Computed values

Experiment gives CoSn2 (I4/mcm) a = 6.35, c = 5.44 Å (C16). We ran PBEsol on CoSn2 (space group #140) and found that its cell length a is 6.278 Å and its cell parameter along the c axis is 5.399 Å. When SnPtS4 (space group #164) is calculated with r²SCAN+D3(BJ), the cell length a is 3.597 Å and the cell parameter along the c axis is 11.14 Å. We ran PBE on Sb substituting for Sn in SnSi7 (space group P-43m) (1 in 4) and found that its cell length a is 5.605 Å, its average distance from the dopant site to its 4 nearest neighbors is 2.588 Å and its change in average atomic volume is -0.347 %. We ran PBE on Mg3La3TlGa2 (space group P3) and found that its cell length a is 7.707 Å and its cell parameter along the c axis is 4.701 Å. When TaW2N3 (space group #190) is calculated with PBE, the cell length a is 5.025 Å, the cell parameter along the c axis is 5.777 Å, the ρ is 15.53 g/cm3, the mean distance to the closest neighbouring atom is 2.212 Å and the minimum interatomic distance is 2.212 Å. Measurements on ZrRuP (P-62m) find a = 6.459, c = 3.778 Å (Fe2P type, 298 K). We ran r2SCAN on h-ZrRuP and found that its cell length a is 6.449 Å and its cell parameter along the c axis is 3.805 Å. We ran PBEsol on ScYN2 (space group P4/mmm) and found that its cell length a is 3.315 Å and its cell parameter along the c axis is 4.674 Å. We ran PBE on Fe substituting for Ru in RuRhAgAl (space group F-43m) (1 in 8) and found that its cell length a is 6.181 Å, its average distance from the dopant site to its 8 nearest neighbors is 2.682 Å and its change in average atomic volume is -0.101 %. We ran PBE+D3(BJ) on Sn4S5Se3 (space group Pm) and found that its cell length a is 6.457 Å, its cell parameter along the b axis is 3.738 Å, its cell parameter along the c axis is 11.80 Å and its angle between the a and c axes of the conventional cell is 90.33 degrees. When a Pt dopant on a Fe site (8-fold site) in Fe5Rh4Co (space group #83) (10% Pt) is calculated with PBE, the cell length a is 6.707 Å, the cell parameter along the c axis is 2.975 Å, the average distance from the dopant site to its 8 nearest neighbors is 2.696 Å and the change in average atomic volume is 1.688 %. We ran PBE on a Zn dopant on a Fe site in FeNbO4 (space group #22) (1 in 8) and found that its cell length a is 5.458 Å, its cell parameter along the b axis is 5.459 Å, its cell parameter along the c axis is 10.12 Å, its average distance from the dopant site to its 6 nearest neighbors is 2.116 Å and its change in average atomic volume is 0.112 %. When In4As3P (space group #215) is calculated with PBE, the cell length a is 6.134 Å. We ran PBEsol on ZrTi5N6 (space group C2/m) and found that its cell length a is 13.18 Å, its cell parameter along the b axis is 3.019 Å and its cell parameter along the c axis is 6.042 Å. When a Ga dopant on a Si site (site 4 of 4) in MoSi4C5 (space group #156) (1 in 16) is calculated with r2SCAN, the cell length a is 3.110 Å, the cell parameter along the c axis is 13.10 Å, the average distance from the dopant site to its 4 nearest neighbors is 2.022 Å and the change in average atomic volume is 0.933 %. We ran PBEsol on a N dopant on an O site (site 3 of 5) in Zn2VAsO7 (space group #8) (1 in 21) and found that its cell length a is 6.492 Å, its cell parameter along the b axis is 8.555 Å, its cell parameter along the c axis is 4.940 Å, its average nearest-neighbor distance at the doped site is 1.818 Å and its change in average atomic volume is 0.949 %. In the lab, TiSi2 (Fddd) shows a = 4.8, b = 8.268, c = 8.552 Å (diffraction, on the paper's own axes). We ran PBEsol on C54 TiSi2 and found that its cell length a is 4.758 Å, its cell parameter along the b axis is 8.177 Å and its cell parameter along the c axis is 8.507 Å. When Sn3CGe2 (space group #156) is calculated with PBEsol, the cell length a is 4.062 Å and the cell parameter along the c axis is 10.14 Å. When a substitutional Sc dopant in Ta (space group #229) (1 in 32) is calculated with PBEsol, the cell length a is 3.287 Å, the average distance from the dopant site to its 8 nearest neighbors is 2.901 Å and the change in average atomic volume is 0.481 %. We ran r2SCAN on Te substituting for As in rock-salt YAs (space group Fm-3m) (1 in 16) and found that its cell length a is 5.847 Å, its average distance from the dopant site to its 6 nearest neighbors is 3.039 Å and its change in average atomic volume is 1.133 %. When an Au dopant on a Ni site in MnP-type NiSi (space group #62) (12.5% Au) is calculated with PBE, the cell length a is 5.258 Å, the cell parameter along the b axis is 3.416 Å, the cell parameter along the c axis is 5.720 Å, the average distance from the dopant site to its 10 nearest neighbors is 2.620 Å and the change in average atomic volume is 5.065 %. We ran r2SCAN on Al6PAs5 (space group #6) and found that its cell length a is 6.907 Å, its cell parameter along the b axis is 3.991 Å and its cell parameter along the c axis is 9.770 Å. In the lab, Ta2PdS6 (C2/m) shows a = 11.787, b = 3.272, c = 9.971 Å (diffraction, on the paper's own axes). When Ta2PdS6 (space group #12) is calculated with PBE+D3(BJ), the cell length a is 11.59 Å, the cell parameter along the b axis is 3.245 Å, the cell parameter along the c axis is 9.840 Å, the ρ is 6.532 g/cm3, the mean distance to the closest neighbouring atom is 2.400 Å and the angle between the a and c axes of the conventional cell is 114.8 degrees. When a Sn dopant on an As site in marcasite-type RuAs2 (1 in 16) is calculated with PBEsol, the cell length a is 5.497 Å, the cell parameter along the b axis is 6.191 Å, the cell parameter along the c axis is 2.975 Å, the average distance from the dopant site to its 4 nearest neighbors is 2.610 Å and the change in average atomic volume is 1.831 %. When wolframite-type InVO4 is calculated with PBE, the cell length a is 4.776 Å, the cell parameter along the b axis is 5.720 Å and the cell parameter along the c axis is 4.983 Å. When a Se dopant on a Te site in Cd3ZnTe4 (space group #215) (1 in 16) is calculated with PBE, the cell length a is 6.460 Å, the average distance from the dopant site to its 4 nearest neighbors is 2.668 Å and the change in average atomic volume is -1.214 %. We ran PBE+D3(BJ) on W2Mo2S7Se (space group #156) and found that its cell length a is 3.165 Å and its cell parameter along the c axis is 24.37 Å. In the lab, OsP2 (Pnnm) shows a = 5.101, b = 5.902, c = 2.918 Å (on the paper's own axes) and a density of 9.531 g/cm³ (300 K). When marcasite-type OsP2 is calculated with PBEsol, the cell length a is 5.095 Å, the cell parameter along the b axis is 5.889 Å, the cell parameter along the c axis is 2.911 Å, the ρ is 9.591 g/cm3, the mean distance to the closest neighbouring atom is 2.275 Å and the average distance between Os and its 6 nearest neighbours is 2.364 Å. When Ta substituting for Nb in fergusonite YNbO4 (space group C2/c) (1 in 4) is calculated with r2SCAN, the cell length a is 7.050 Å, the cell parameter along the b axis is 10.98 Å, the cell parameter along the c axis is 5.082 Å, the average distance from the dopant site to its 4 nearest neighbors is 1.900 Å and the change in average atomic volume is -0.072 %. We ran PBEsol on LaAl2GaO6 (space group #146) and found that its cell length a is 5.176 Å, its cell parameter along the c axis is 13.42 Å, its ρ is 5.736 g/cm3, its mean distance to the closest neighbouring atom is 1.958 Å and its average distance between Al and its 6 nearest neighbours is 1.950 Å. When Si2CGe (space group #156) is calculated with PBEsol, the cell length a is 3.421 Å, the cell parameter along the c axis is 5.956 Å, the ρ is 3.873 g/cm3, the mean distance to the closest neighbouring atom is 2.037 Å and the minimum interatomic distance is 1.911 Å. We ran PBE on a Mo dopant on a Hf site in HfZrC2 (space group #166) (1 in 7) and found that its cell length a is 3.290 Å, its cell parameter along the c axis is 16.13 Å, its average distance from the dopant site to its 6 nearest neighbors is 2.263 Å and its change in average atomic volume is -1.528 %. Experimentally, MgGeN2 (Pna21) has a = 5.502, b = 6.625, c = 5.184 Å (293 K, powder XRD, on the paper's own axes) and a density of 4.41 g/cm³ (X-ray density, X-ray powder diffraction). We ran PBEsol on orthorhombic MgGeN2 and found that its cell length a is 5.499 Å, its cell parameter along the b axis is 6.620 Å, its cell parameter along the c axis is 5.174 Å, its ρ is 4.407 g/cm3, its mean distance to the closest neighbouring atom is 1.913 Å and its average distance between Ge and its 4 nearest neighbours is 1.867 Å.